| formula | symmetry | system | theory | result | lab value |
|---|---|---|---|---|---|
| Mn<sub>2</sub>Sb<sub>2</sub>O<sub>7</sub> | No. 227 | - | PBE+U | atomic volume 12 A^3/atom | Mn2Sb2O7 (P3121): volume = 11.81 Å³/atom (diffraction) |
| bayerite H3AlO3 | P21/c | -2% biaxial strain in the (100) plane | PBE+D3(BJ) | directionally averaged hole effective mass (harmonic mean) 1.387 mₑ; strain-induced change in total energy 4.861 meV per atom; average in-plane normal stress (+ tensile, − compressive) -4.902 GPa | - |
| Co<sub>2</sub>CuAl<sub>2</sub> | No. 166 | -2.4% biaxial strain in the (0001) plane | EAM (force field) | atomic volume 13 A^3/atom | - |
| Ba<sub>2</sub>TiZrO<sub>6</sub> | No. 123 | - | SCAN | directionally averaged hole effective mass (harmonic mean) 1.351 mₑ | - |
| CdZnSSe | No. 160 | on the lattice of HgZnSSe | PBE | B<sub>0</sub> 51 GPa | - |
| IrAuGe<sub>2</sub> | No. 31 | - | PET-OMAD-S (machine-learned potential) | formation energy per atom -0.1 eV atom⁻¹ | - |
| hcp Cu | No. 194 | - | PBE | average DOS within approximately ±0.2 eV of the Fermi level 0.326 states/eV per atom; avg. Fermi velocity v<sub>F</sub> 9.570 10⁵ m/s | - |
| α-MoO<sub>3</sub> | - | +1.8% shear strain between [010] and [100] | LDA | average electron effective mass 0.71 mₑ | - |